Ga$_{4}$SeS$_{3}$ in P-6m2, silicon at the gallium position (Si$_{Ga}$) (site 3 of 4), 1 out of 32 | optB88-vdW | calculated widest gap near the Fermi level 1.084 eV | calculated gap between filled and empty levels 0.000 eV
In$_{2}$S$_{5}$ (indium sulfide) in Cc, neutral sulfur vacancy defect (v$_{S}$) (site 3 of 5), cell size N$_{atoms}$ = 28 | HSE (remark: doubtful: this method may have relaxed the cell to another structure than the given one) | calculated widest gap near the Fermi level 1.839 eV | calculated gap between filled and empty levels 1.839 eV
Li$_{2}$CaHfF$_{8}$ (lithium calcium hafnium fluoride) in I-4, oxygen at the fluorine position (O$_{F}$) (next to 1 Hf and 1 Li), 1 out of 32 | PBE0 (remark: doubtful) | calculated widest gap near the Fermi level 4.835 eV
SrZnO$_{2}$ (strontium zinc oxide) in P3$_{1}$21 | HSE | calculated widest gap near the Fermi level 3.855 eV | calculated gap between filled and empty levels 3.855 eV; vs measured: SrZnO2 (Pnma): band gap = 3.95 eV (nanostructure, optical absorption edge)
Cu$_{2}$SnCl$_{6}$ (copper tin chloride) in R3, oxygen at the chlorine position (O$_{Cl}$) (site 2 of 2), 1 out of 24 | r²SCAN+D3(BJ) (remark: doubtful: the result may have an error that comes from the set-up or the analysis) | calculated widest gap near the Fermi level 0.867 eV
Pb$_{3}$Sn$_{2}$S$_{5}$ (lead tin sulfide) in C2/m, selenium at the sulfur position (Se$_{S}$) (next to 6 Pb), 1 out of 15 | PBE0+SOC (remark: doubtful: the cells may differ in a second way, such as a distortion that only some of them made, so their differences needn't come from the stated change) | calculated widest gap near the Fermi level 0.632 eV | calculated gap between filled and empty levels 0.632 eV
Al$_{6}$PAs$_{3}$Sb$_{2}$ in Pm | HSE | calculated widest gap near the Fermi level 1.478 eV | calculated gap between filled and empty levels 1.478 eV
BaGaBO$_{3}$F$_{2}$ in P6$_{3}$/m, strontium at the barium position (Sr$_{Ba}$), 1 out of 6 | BLYP | calculated widest gap near the Fermi level 5.387 eV | calculated gap between filled and empty levels 5.387 eV
wolframite InTaO$_{4}$, germanium at the indium position (Ge$_{In}$), 1 out of 4 | DSH (remark: doubtful: a hybrid seldom loses a moment, so this one has probably kept a false state from its start) | calculated widest gap near the Fermi level 3.947 eV | calculated gap between filled and empty levels 0.000 eV | net spin moment of the cell 0.000 μB | largest spin moment on one atom 0.000 μB
WMo3SSe7 in Pm | HSE | calculated widest gap near the Fermi level 1.433 eV | calculated gap between filled and empty levels 1.433 eV
Ga6Al2P3As5 in Pm | evGW0@r²SCAN | calculated widest gap near the Fermi level 1.868 eV | calculated gap between filled and empty levels 1.868 eV
In$_{2}$GeSiO$_{7}$ in Cm | optPBE-vdW | calculated widest gap near the Fermi level 2.624 eV | calculated gap between filled and empty levels 2.624 eV
CaZrN$_{2}$ (calcium zirconium nitride) in R-3m, neutral hydrogen in an interstitial position (H$_{i}$), cell size N$_{atoms}$ = 28 | HSE | calculated widest gap near the Fermi level 1.371 eV | calculated gap between filled and empty levels 0.000 eV
HfZrO$_{4}$ (hafnium zirconium oxide) in I4$_{1}$/amd | evGW@r²SCAN | calculated widest gap near the Fermi level 5.438 eV | calculated gap between filled and empty levels 5.438 eV
MgZn$_{5}$Te$_{6}$ (magnesium zinc telluride) in P3m1, antimony at the tellurium position (Sb$_{Te}$) (site 5 of 6), 1 out of 18 | DD-r²SCANH (remark: doubtful) | calculated widest gap near the Fermi level 1.916 eV | net spin moment of the cell 0.000 μB | largest spin moment on one atom 0.000 μB
vacancy-ordered double perovskite Cs$_{2}$PtI$_{6}$ | LDA | calculated widest gap near the Fermi level 0.308 eV | calculated gap between filled and empty levels 0.308 eV; vs measured: optical gap = 1.3 eV (powder, UV-vis-NIR with integrating sphere)
La$_{4}$Ti$_{3}$O$_{12}$ (lanthanum titanium oxide) in R-3, bismuth at the titanium position (Bi$_{Ti}$) (site 2 of 2), 1 out of 6 | HISS | calculated widest gap near the Fermi level 2.274 eV | calculated gap between filled and empty levels 1.620 eV | net spin moment of the cell 1 μB | largest spin moment on one atom 0.178 μB; vs measured: undoped La4Ti3O12 (R-3): band gap = 3.9 eV (powder, diffuse reflectance)
Al6P2As3Sb in P3m1, Se substituting for As (site 3 of 3), 1 in 12 | HSE (remark: doubtful) | calculated widest gap near the Fermi level 0.718 eV
Sn$_{5}$GeSi$_{4}$ in Cm, neutral germanium interstitial (Ge$_{i}$), cell size N$_{atoms}$ = 30 | r²SCAN | calculated widest gap near the Fermi level 0.326 eV | calculated gap between filled and empty levels 0.000 eV
BaMg2SbBi in P3m1 | HSE | calculated widest gap near the Fermi level 1.276 eV | calculated gap between filled and empty levels 1.276 eV
Mo4Se3Te5 in Pm, S substituting for Se (site 1 of 3), 1 in 6 | HSE06@PBE | calculated widest gap near the Fermi level 0.927 eV | calculated gap between filled and empty levels 0.927 eV
NaTl$_{3}$Br$_{4}$ (sodium thallium bromide) in Cmmm, tellurium at the bromine position (Te$_{Br}$) (next to 2 Na and 4 Tl), Te doping level: 25% | HSE | calculated widest gap near the Fermi level 1.588 eV | calculated gap between filled and empty levels 0.000 eV
Cd$_{7}$Se$_{5}$Te$_{2}$ in I-4m2, neutral cadmium on the tellurium site (Cd$_{Te}$), cell size N$_{atoms}$ = 28 | HISS | calculated widest gap near the Fermi level 1.002 eV | calculated gap between filled and empty levels 0.000 eV | largest spin moment on one atom 0.048 μB
HfI$_{4}$ (hafnium iodide) in P2/c, zirconium at the hafnium position (Zr$_{Hf}$), Zr doping level: 25% | HSE06+D3 | calculated widest gap near the Fermi level 2.958 eV | calculated gap between filled and empty levels 2.958 eV